DFT results

W₈Hg (space group No. 139), +3.6% [001] uniaxial strain by r2SCAN → unit-cell edge length a 9.515 Å, c-axis length 3.294 Å, ρ 18.61 g/cm3, average nearest-neighbour interatomic distance 2.724 Å, shortest bond length from W to its first coordination sphere 2.641 Å, largest W–ligand distance in the first coordination shell 3.298 Å
K₂LaYO₄ (space group No. 10), shear strain of +2.25% between the [010] and [001] directions by SevenNet-0 (machine-learned potential) → total energy per atom referenced to zero strain 0.742 meV per atom, tangential stress 0.599 GPa
TiGe₂O₆ (space group No. 162) by r2SCAN+D3(BJ) → wavenumber of the lowest-lying optical phonon at the Brillouin zone centre (negative if imaginary) 165.6 1/cm, mean clamped-ion dielectric constant 5.285, n_∞ (orientational average) 2.299, signed birefringence (n_ε − n_ω) 0.078
Ba4Hf3O10 (space group I4/mmm) by PBEsol (remark: doubtful: two programs disagree under PBEsol) → ε_s 38.7
ZnCdGa₄O₈ (space group No. 12) by r2SCAN → ε_s 12.5
silver orthoarsenate (Ag₃AsO₄) (space group No. 218), biaxial ε_∥ = +3%, (001) plane by M06-SX → calculated direct gap E_g,dir 1.670 eV; vs observed: unstrained Ag3AsO4 (P-43n): band gap = 1.6 eV (powder)
Na₃MoO₃F₃ (space group No. 146), -4.5% biaxial strain parallel to (0001), zero out-of-plane strain by PBEsol → total energy per atom referenced to zero strain 23.48 meV per atom, mean in-plane stress (negative in compression) -7.049 GPa
In4Sn4Bi3Sb (space group P-43m) by PET-OMAD-S (machine-learned potential) → highest zone-center phonon frequency of the computed cell 107.2 1/cm
W₃Mo₃Al₂C₄ (space group No. 164) by PBEsol (remark: without LO-TO splitting) → highest optical phonon frequency at Γ 662 1/cm
Ag₂CdSiS₄ (space group No. 121) by optPBE-vdW → average volume per atom 23.1 Å³/atom
YAg₂Zn₂ (space group No. 139) by HSEsol → calculated bandgap energy 0.00 eV
K₄GaBr₅ (space group No. 79) by r2SCAN (remark: without LO-TO splitting) → highest optical phonon frequency at Γ 129 1/cm
nickel monoxide (NiO) (space group No. 131) by SevenNet-0 (machine-learned potential) (remark: without LO-TO splitting) → highest optical phonon frequency at Γ 370 1/cm; vs observed: NiO (R-3m): highest zone-centre phonon = 398.6 cm⁻¹ (295 K, infrared reflectivity)
Cs₄TlBr₅ (space group No. 79) by MACE-MPA-0 (machine-learned potential) → formation energy from the elements -1.74 eV per atom
ordered Ti₀.₅Zr₁.₅Ga (space group No. 42) by PBEsol → wavenumber of the lowest-lying optical phonon at the Brillouin zone centre (negative if imaginary) 81.05 1/cm, electron-phonon coupling parameter 0.424, electronic mean free path ℓ at room temperature 3.270 nm
Cs4KNaAt6 (space group C2/m) by PBEsol → electron band mass 0.27 m_0
NaLiSe (space group No. 129) by HSE06 → average volume per atom 20.0 Å³/atom
In2Al4P3As3 (space group P3m1), on the lattice of Ga2Al4P3As3 by r2SCAN+D4 → wavenumber of the lowest-lying optical phonon at the Brillouin zone centre (negative if imaginary) 35.06 1/cm, mean clamped-ion dielectric constant 8.198, n_∞ (orientational average) 2.863, signed birefringence (n_ε − n_ω) 0.101
K₂TiTaO₆ (space group No. 225) by SevenNet-l3i5 (machine-learned potential) → average volume per atom 12.8 Å³/atom
AgScTe2 (space group P-4m2) by PBEsol (remark: without LO-TO splitting) → highest optical phonon frequency at Γ 232 1/cm
CdHgZn₂Se₃Te (space group No. 1) by Stillinger-Weber (force field) → B_0 60 GPa
HfSi₃C₄ (space group No. 38) by GFN1-xTB (tight binding) → B_0 167 GPa
ordered HgS₀.₅Se₀.₅ (space group No. 122) by PBEsol → unit-cell edge length a 6.006 Å, c-axis length 11.99 Å, ρ 7.866 g/cm3, average nearest-neighbour interatomic distance 2.574 Å, minimum distance from Hg to any other atom 2.548 Å
TaRu₅Si₄ (space group No. 123) by PET-MAD-S 1.6 (machine-learned potential) → second-order elastic constant C44 90.10 GPa, Hill-averaged Poisson ratio 0.298, polycrystalline longitudinal elastic wave velocity v_l 5.977 km s⁻¹, polycrystalline transverse sound velocity 3.206 km s⁻¹, θ_D from elastic constants 453.3 K